[PET-OMAD-S (machine-learned potential)] Hg4Te3S [No. 215]: volume = 32.2 Å³/atom
[GGA-PBEsol] HfNb2C [P63/mmc]: lowest optical phonon at the zone centre (negative if imaginary) = -59.28 cm⁻¹
[GGA-PBE] 3C-GaP, -2.25% equibiaxial strain in (001), other strain components zero: hole mass (harmonic mean over directions) = 0.208 m_e, energy relative to the unstrained cell = 12.32 meV/atom, mean in-plane stress, positive in tension = -4.401 GPa [lab value: unstrained GaP (F-43m): hole mass = 0.6 m_e (single value)]
[MACE-MPA-0 (machine-learned potential)] B32 NaIn, +2.4% (001) biaxial strain: energy relative to the unstrained cell = 1.700 meV/atom, mean in-plane stress, positive in tension = 0.447 GPa
[PET-OMat-S (machine-learned potential)] TaNbN2 [No. 187]: elastic constant C44 = 194.2 GPa, Poisson's ratio (Hill average) = 0.230, longitudinal speed of sound in a polycrystal = 7.399 km/s, transverse speed of sound in a polycrystal = 4.379 km/s, elastic Debye temperature = 648.9 K
[PET-MAD-S 1.6 (machine-learned potential)] antifluorite Li2Se [No. 225], uniaxial [111] strain of -2%: energy relative to the unstrained cell = 1.484 meV/atom, uniaxial stress, positive in tension = -1.389 GPa
[PET-OMAD-S (machine-learned potential)] HgCdS2 [No. 160]: elastic constant C44 = 13.65 GPa, Poisson's ratio (Hill average) = 0.380, longitudinal speed of sound in a polycrystal = 3.579 km/s, transverse speed of sound in a polycrystal = 1.572 km/s, elastic Debye temperature = 180.7 K
[GGA-PBEsol] rock-salt CaTe [Fm-3m]: lattice constant a = 6.297 Å, density = 4.460 g/cm³, mean distance to the nearest neighbour = 3.149 Å, shortest distance from Ca to its first shell of neighbours = 3.149 Å, longest distance from Ca to its first shell of neighbours = 3.149 Å [lab value: a = 6.35 Å (NaCl type, 298 K), density = 4.33 g/cm³ (B1)]
[SevenNet-l3i5 (machine-learned potential)] HfZr2NbN4 [No. 119] (remark: without LO-TO splitting): highest zone-center phonon = 513 cm-1
[GGA-PBEsol] AlB2-type ScB2: density of states within about 0.2 eV of the Fermi level = 0.306 states/eV per atom, mean Fermi velocity = 6.087 10⁵ m/s, shear modulus (Hill average) = 204.5 GPa, Young's modulus (Hill average) = 457.8 GPa, elastic constant C11 = 516.2 GPa, elastic constant C12 = 48.36 GPa [lab value: Young's modulus = 480 GPa (experiment quoted from Levchenko et al.)]
[GGA-PBEsol] SrAu2Si2 [I4/mmm] (remark: without LO-TO splitting): highest zone-center phonon = 387 cm-1
[LDA] Li2PdAl [No. 216] (remark: without LO-TO splitting): highest zone-center phonon = 448 cm-1
[MS2] ceria (CeO2): volume = 13.2 Å³/atom [lab value: volume = 13.18 Å³/atom (298 K, diffraction)]
[HSE06@PBE] Ga2AlP2Sb [No. 119], lattice parameters set to Ga2AlP2As values: computed band gap = 1.29 eV
[PET-OMAD-S (machine-learned potential)] SrMg2Bi2 [P-3m1]: mean lattice thermal conductivity at 300 K = 3.579 W/(m K), lattice thermal conductivity across the c axis at 300 K = 3.485 W/(m K), lattice thermal conductivity along the c axis at 300 K = 3.766 W/(m K), mean lattice thermal conductivity at 300 K with a single isotope of each element = 3.596 W/(m K)
[r²SCAN] half-Heusler MgNiBi [No. 216]: density of states within about 0.2 eV of the Fermi level = 0.474 states/eV per atom, mean Fermi velocity = 6.970 10⁵ m/s